PBE+D3(BJ) gives TaMoS4 in P-6m2, No. 187 a lattice constant a of 3.228 Å and a lattice constant c of 12.01 Å.

r²SCAN gives neutral Ge on the Si site (site 4 of 7) in ordered Sn0.2Ge0.1Si0.7 in Imm2, No. 44 (30-atom cell, from the pure elements) a formation energy of -0.02 eV.

Experimentally, LiOH (P4/nmm) has a = 3.557, c = 4.349 Å (tetragonal) and a density of 1.46 g/cm³ (tetragonal, 298 K). rev-vdW-DF2 predicts that LiOH in P4/nmm, No. 129 has a lattice constant a of 3.529 Å, a lattice constant c of 4.270 Å, a density of 1.496 g/cm³, a mean distance to the nearest neighbour of 1.302 Å and a mean spacing of the layers of 4.270 Å.

r²SCAN predicts that the (111) surface of Ir2P in Fm-3m (19.4 Å film) (remark: doubtful: it includes the strain energy of another functional's geometry) has a surface energy of 2.04 J/m2.

MACE-MPA-0 (machine-learned potential) predicts that Hg on the Sc site (site 3 of 3) in ordered In0.25Sc0.75N in Pmm2, No. 25 (under +2% of biaxial strain in the (001) plane ({10-10} on the underlying hexagonal axes), 1 in 12) has a substitution energy of 6.38 eV.

r2SCAN+D3(BJ)+SOC gives the B2 RuAl(110) surface in Pm-3m, No. 221 (8.5 Å film) (remark: doubtful: it includes the strain energy of another functional's geometry) a surface energy of 2.84 J/m2.

PW91 predicts that the (100) surface of Pt4Pd in C2/m (8.0 Å film) (remark: doubtful: it includes the strain energy of another functional's geometry) has a surface energy of 1.95 J/m2.

MEAM (force field) gives the (111) surface of VPt3 in Pm-3m (6.8 Å film) a surface energy of 2.08 J/m2.

Measurements on Al4CO4 (Cmc21) find a formation enthalpy of -2303 kJ/mol (powder, 298.15 K, vapour pressure measurements). GGA-PBE gives Al4CO4 in Cmc21, No. 36 (remark: doubtful: it includes the strain energy of another functional's geometry) a formation energy of -2.27 eV/atom.

HSE06@PBE predicts that a (101) slab of ZrO2 (about 15 Å thick, with Se for the outermost O) has an ionization energy of 6.37 eV.

GGA-PBE gives SiGeC2O8 in P1, No. 1 a density of 2.777 g/cm³, a mean distance to the nearest neighbour of 1.477 Å, a lattice constant a of 4.350 Å, a lattice constant b of 6.291 Å and a lattice constant c of 6.298 Å.

r²SCAN gives ScAlIn2O6 in Cm, No. 8 (remark: doubtful: the cell and its end members may not have kept one structure) an energy of mixing from ScAl3O6 and ScIn3O6 in the Cm structure of 56.13 meV/atom.

GGA-PBEsol gives the TaN(10-10) surface in P-62m, No. 189 (10.5 Å film) a mean distance to the nearest neighbour of 2.016 Å, a distance between the film's outermost nuclei of 8.942 Å and a shortest distance between two atoms of 1.918 Å.

GGA-PBEsol gives Ni substituting for Cu (site 5 of 6) in Co4Cu3 in P3m1 (16.7% Ni) (remark: doubtful) a lattice constant c of 28.46 Å.

GGA-PBE predicts that the In4AlP3As2(11-20) surface in R3m, No. 160 (6.2 Å film) has an ionization energy of 5.12 eV.

SevenNet-0 (machine-learned potential) predicts that HfZrCN in P21/m, No. 11 has a formation energy of -1.41 eV/atom.

MACE-MPA-0 (machine-learned potential) predicts that LiPdAgIn in F-43m, No. 216 has a lowest optical phonon at the zone centre (negative if imaginary) of 102.2 cm⁻¹.

revPBE+D3(BJ) gives CsKAgSbCl6 in F-43m, No. 216 a mean electron effective mass of 0.36 m_e.

r²SCAN predicts that Fe2Cu4PtNi in Amm2, No. 38 has a net magnetic moment of 0.92 μB/atom.

HSE06 gives MgCo2S4 in Fd-3m, No. 227 a calculated widest gap near the Fermi level of 1.896 eV and a calculated gap between filled and empty levels of 1.896 eV.

GGA-PBEsol gives Sc substituting for Zr (site 1 of 2) in ZrSiC2 in P3m1 (1 in 8) a substitution energy of 0.78 eV.

r²SCAN gives TiAl in C2/m, No. 12 a volume of 16.1 Å³/atom.

LDA predicts that neutral Al on the P site (next to 3 Al and 1 Ga) in Ga3Al2P4As in Imm2, No. 44 (30-atom cell) (remark: doubtful: the moment doesn't fit the electron count, so bands are partly filled on this k-mesh) has a net spin moment of the cell of 0.772 μB and a largest spin moment on one atom of 0.071 μB.

vdW-DF2 gives Mg2CdZn3O6 in R3, No. 146 a transverse speed of sound in a polycrystal of 2.924 km/s and an elastic Debye temperature of 408.7 K.